Simulation summary

BiYNa2Te2Se2 (P2/m, monoclinic) by mTASK (remark: doubtful) → me* 0.33 m_e
Ge2N2O (Cmc2_1, orthorhombic) by r²SCAN → cell volume per atom 13.8 A^3/atom [lab value: volume = 13.68 Å³/atom (diffraction)]
B4P2AsSb (Amm2) by PET-OMAD-S+D3(BJ) (machine-learned potential) → E_form -0.06 eV/atom
Mg6Hf2ZrIn3 (C2/m), at 2 GPa by GGA-PBEsol → lowest zone-center optical phonon frequency (negative if imaginary) 77.92 1/cm
RhSrSi (P4/nmm, tetragonal) by HSE → elastic stiffness c33 27.41 GPa, elastic stiffness c44 21.83 GPa, Poisson's ratio (Hill) 0.177, vL (polycrystal) 4.103 km s⁻¹, transverse elastic wave velocity in the polycrystal 2.569 km s⁻¹, elastic Debye temperature θD 289.9 K
PdNiB2 (Pmn21) by optB86b-vdW → E_form -0.11 eV/atom
ZnS (P3m1), +5.4% shear strain between [0001] and [1-100] by GGA-PBEsol → computed smallest direct gap 2.011 eV [lab value: unstrained ZnS (sphalerite, F-43m): band gap = 3.7 eV (0 K)]
β-Ca3N2 by LDA → cell volume per atom 17.4 A^3/atom